DFT results

Crystal	Symmetry	Case	observed	Method	V/N [Å³/atom]
MgCdBeZnS4	I-4, no. 82	-	-	DFT-HSE06	20
ScPbIO6	P312, no. 149	-	-	MS-B86bl	15
Lu3Ta2N5O2	I4/mmm	-	-	DFT-r2SCAN	13
BaAlCuS3	Cmcm, no. 63	-	-	PET-MAD-S 1.6 (machine-learned potential)	20
HfZr2Rh3	Immm	-0.5% biaxial strain in the (001) plane	-	OFR2	17
W3Au	Pm-3n, no. 223	-	-	DFT-HSE06	16
HfCo2Sn	P42/mmc	spins ferromagnetic	HfCo2Sn (Fm-3m): volume 15.03 Å³/atom (diffraction)	DFT-PBEsol	15
PbMnMgF6	P312, no. 149	-	-	DFT-PBEsol	15
PbCdSn4S6	P2/m	at 6 GPa	-	DFT-r2SCAN	22
CoAuSn2	P-3m1	-	-	DFT-PBEsol	19
PdNb2Se6	C2/m	+0.75% biaxial strain in the (100) plane	-	rev-vdW-DF2	22
YPt2Sb	P63/mmc	-	-	DFT-PBEsol	20
Ir3PtAl4	R-3m	-	-	PET-OMat-S (machine-learned potential)	14
VAu	P4/mmm	-	-	PET-OMat-S (machine-learned potential)	16
Mn2B	I4/mcm, no. 140	+3% biaxial strain parallel to (001)	unstrained Mn2B (I4/mcm): volume 9.29 Å³/atom (diffraction)	DFT-PBEsol	9
LaCoSi2	Cmcm, no. 63	-	-	DFT-r2SCAN	18
ordered BaSi0.25Ge0.75	Cm, no. 8	-	-	DFT-r2SCAN	33
Cu4Zn5	I4/mmm	-	-	DFT-PBEsol	13
MgV2P2O10	C2/m, no. 12	uniaxially strained by +2% along [010]	-	DFT-HSE06	12
Sc2Se2Te	Immm, no. 71	-	-	DFT-HSE06	27
TiCrAl6	P4/mmm, no. 123	-	-	DFT-PBEsol	15
MnPdP	Pmmn, no. 59	parallel spin configuration	-	DFT (LDA)	13
Hf2ZrTiO8	Pm	+1% uniaxial strain along [001]	-	PET-MAD-S 1.6 (machine-learned potential)	20
C10H6Ga2F4N4	C2/m, no. 12	uniaxially strained by -1.5% along [001]	-	r2SCAN+rVV10	12
ordered AlP0.2Sb0.8	I-4, no. 82	-	-	SCAN	27
TiRuRhB	F-43m, no. 216	-	-	DFT-HSE06	12
Mg3Zn3S4Se2	P3m1, no. 156	uniaxially strained by +1% along [1-100]	-	DFT-HSE06	22
HfCoC2	P4/nmm	-	-	SOGGA	10
La2Cu2O5	Pbam	-	volume 12.53 Å³/atom (diffraction)	DFT-r2SCAN	12
K2ZrCu2S4	C2/m, no. 12	-	-	PET-OMat-S (machine-learned potential)	21
GeSe3	P2_1/m, no. 11	-	-	DFT (LDA)	23
Zn3HgSSe3	Pm	-	-	DFT-HSE06	24